Simulation summary

PBEsol gives LuIn<sub>2</sub> (P6/mmm) a density of 9.546 g/cm³, a mean distance to the nearest neighbour of 3.004 Å, a lattice constant a of 4.945 Å, a lattice constant c of 3.323 Å and a mean distance from the Lu site to its 14 nearest neighbours of 3.306 Å. HSE06 gives lithium trisilicate (Li<sub>2</sub>Si<sub>3</sub>O<sub>7</sub>) (Pbcm) (under uniaxial strain of -1.6% in the [100] direction) a volume of 11.9 Å³ per atom. In the lab, unstrained Li2Si3O7 (Pbcm) shows a volume of 11.95 Å³/atom (298 K, diffraction). HSE06 gives SrMgSn<sub>2</sub>Se<sub>4</sub> (Imma) (Imma site ordering, fraction of unlike pairs = 62%) a theoretical band gap of 0.17 eV. PBEsol predicts that Zn2SSe (I41/amd) has a formation energy of -0.46 eV per atom. PBEsol+SOC gives CsRbRhCl4Br2 (I-4m2) a net magnetic moment of 0.09 μB per atom. PET-OMAD-S (machine-learned potential) gives Au<sub>2</sub>SiS<sub>2</sub>Se (Imm2) (remark: without LO-TO splitting) a highest zone-center phonon frequency of 506 cm⁻¹. PBEsol+SOC gives barium digermanide (BaGe<sub>2</sub>) (P6/mmm) a density of states within about 0.2 eV of the Fermi level of 0.520 states/eV per atom. r2SCAN gives Y<sub>3</sub>IrO (R-3c) a density of states within about 0.2 eV of the Fermi level of 0.801 states/eV per atom. MACE-MPA-0 (machine-learned potential) predicts that In<sub>7</sub>Te (Fm-3m) (under uniaxial strain of +1.5% in the [110] direction) has an energy relative to the unstrained cell of 0.206 meV/atom and a uniaxial stress, positive in tension of 0.146 GPa. HSE03 gives orthorhombic strontium molybdate(IV) (+1.6% equibiaxial strain in (001)) a theoretical band gap of 0.00 eV. PBEsol gives Ni<sub>3</sub>PdTe<sub>8</sub> (C2/m) a density of states within about 0.4 eV of the Fermi level of 0.529 states/eV per atom. PBEsol gives MnFe5Pt6 (Cmmm) (on the lattice of MnFe5Ni6) (remark: doubtful) a net magnetic moment of 0.64 μB per atom.